According to PET-OMAD-S (machine-learned potential), rutile-type IrO2 (-1% uniaxial strain along [001]) has a volume of 10.5 Å³/atom. Experimentally, unstrained IrO2 (P42/mnm) has a volume of 10.68 Å³/atom (diffraction). According to PBEsol, B20 CoSi (P213) (+3.6% biaxial strain in the (001) plane) has a volume of 11.0 Å³/atom. At the r2SCAN level, Ga5N2As3 (Imm2) shows a volume of 17.6 Å³/atom. At the PBE level, SiGe (P-3m1) shows a volume of 22.0 Å³/atom. According to PBE, Al8GaInAs10 (Cm) (+1% biaxial strain in the (100) plane) has a volume of 24.5 Å³/atom. At the LDA level, SnZrHf2S8 (P-42m) (at 5 GPa) shows a volume of 18.7 Å³/atom. According to PET-MAD-S 1.6 (machine-learned potential), wurtzite GaN (P63mc) (-2% biaxial strain in the (0001) plane) has a volume of 11.0 Å³/atom. As measured, unstrained GaN (P63mc) has a volume of 11.52 Å³/atom (diffraction). At the LAK level, ZrHfO4 (P-4m2) (+1.5% biaxial strain in the (100) plane) shows a volume of 11.7 Å³/atom.